DFT results

## γ-CuBr (F-43m, no. 216), under uniaxial strain of -0.8% in the [110] direction
PBEsol results
remark: without LO-TO splitting
highest-frequency Γ mode without LO–TO splitting: 147 cm-1
experiment: unstrained CuBr (F-43m): highest zone-centre phonon 138 cm⁻¹ (single crystal, 80 K, Raman)

## Sr2TiSnO6 (I4/m, no. 87), under uniaxial strain of -1.6% in the [100] direction
MACE-MPA-0 (machine-learned potential) results
remark: without LO-TO splitting
highest-frequency Γ mode without LO–TO splitting: 750 cm-1

## SiC (R-3m, no. 166)
PET-OMat-S (machine-learned potential) results
remark: without LO-TO splitting
highest-frequency Γ mode without LO–TO splitting: 952 cm-1
experiment: SiC (3-layer polytype, F-43m): highest zone-centre phonon 795 cm⁻¹ (Raman)

## SnMoSe4 (P-6m2, no. 187)
PBE+D3(BJ) results
remark: without LO-TO splitting
highest-frequency Γ mode without LO–TO splitting: 315 cm-1

## W2Mo (P-3m1)
PET-OMat-S (machine-learned potential) results
remark: without LO-TO splitting
highest-frequency Γ mode without LO–TO splitting: 225 cm-1

## ordered Si0.5Ge0.5 (R-3m, no. 166), under biaxial strain of +1% in the (0001) plane
PBEsol results
remark: without LO-TO splitting
highest-frequency Γ mode without LO–TO splitting: 466 cm-1
experiment: Si0.5Ge0.5 (diamond-type random alloy, Fd-3m): highest zone-centre phonon 490 cm⁻¹ (film, 300 K, Raman scattering)

## ordered InSb0.75P0.25 (P-43m, no. 215), uniaxial ε_[110] = +1.5%, ε⊥ = 0
LDA results
remark: without LO-TO splitting
highest-frequency Γ mode without LO–TO splitting: 278 cm-1

## CuZnS2 (P3m1, no. 156)
r2SCAN results
remark: without LO-TO splitting
highest-frequency Γ mode without LO–TO splitting: 327 cm-1

## BaPbHf2O6 (P4/mmm), -4.5% biaxial strain in the (001) plane, other dimensions held
PBEsol results
remark: without LO-TO splitting
highest-frequency Γ mode without LO–TO splitting: 778 cm-1

## IrCuAl6 (P-6m2)
MACE-MPA-0 (machine-learned potential) results
remark: without LO-TO splitting
highest-frequency Γ mode without LO–TO splitting: 395 cm-1

## MoNi (P4/mmm, no. 123), under biaxial strain of +0.8% in the (001) plane
MACE-MPA-0 (machine-learned potential) results
remark: without LO-TO splitting
highest-frequency Γ mode without LO–TO splitting: 195 cm-1

## CdZnGeO4 (Pmc2_1, no. 26)
CHGNet 0.3.0 (machine-learned potential) results
remark: without LO-TO splitting
highest-frequency Γ mode without LO–TO splitting: 627 cm-1

## ordered Mo0.5W0.5N (P4/mmm, no. 123)
SevenNet-l3i5 (machine-learned potential) results
remark: without LO-TO splitting
highest-frequency Γ mode without LO–TO splitting: 216 cm-1

## AuCu2 (P-3m1, no. 164)
PBEsol results
remark: without LO-TO splitting
highest-frequency Γ mode without LO–TO splitting: 238 cm-1

## AlSb, +3% biaxial strain parallel to (001), zero out-of-plane strain
PBE results
remark: without LO-TO splitting
highest-frequency Γ mode without LO–TO splitting: 283 cm-1
experiment: unstrained AlSb (F-43m): highest zone-centre phonon 319 cm⁻¹ (infrared reststrahlen reflectivity)

## Pb2HfSnO6 (P4mm, no. 99)
MACE-MPA-0 (machine-learned potential) results
remark: without LO-TO splitting
highest-frequency Γ mode without LO–TO splitting: 694 cm-1

## PdAg3Co2Sn2 (Pm, no. 6)
PET-OMat-S (machine-learned potential) results
remark: without LO-TO splitting
highest-frequency Γ mode without LO–TO splitting: 191 cm-1

## LaYO3 (P3m1, no. 156)
PBE results
remark: without LO-TO splitting
highest-frequency Γ mode without LO–TO splitting: 479 cm-1

## GaSb, under biaxial strain of +1.5% in the (001) plane
vdW-DF2 results
remark: without LO-TO splitting
highest-frequency Γ mode without LO–TO splitting: 178 cm-1
experiment: GaSb (F-43m): highest zone-centre phonon 226 cm⁻¹ (by Raman scattering, on a bulk sample)

## Na2TaNbO6 (P4/mmm)
r2SCAN results
remark: without LO-TO splitting
highest-frequency Γ mode without LO–TO splitting: 896 cm-1

## Cs2SeBr6 (Fm-3m, no. 225), uniaxial ε_[111] = +2.4%, ε⊥ = 0
PBEsol results
remark: without LO-TO splitting
highest-frequency Γ mode without LO–TO splitting: 219 cm-1

## NaHfAl4 (Pm, no. 6)
PET-MAD-S 1.6 (machine-learned potential) results
remark: without LO-TO splitting
highest-frequency Γ mode without LO–TO splitting: 345 cm-1

## Ti2NbVSi4 (Pmmm)
PBE results
remark: without LO-TO splitting
highest-frequency Γ mode without LO–TO splitting: 407 cm-1

## ordered Hg0.5Zn0.5Te (R3m, no. 160), +3.6% biaxial strain parallel to (11-20), zero out-of-plane strain
Stillinger-Weber (force field) results
remark: without LO-TO splitting
highest-frequency Γ mode without LO–TO splitting: 249 cm-1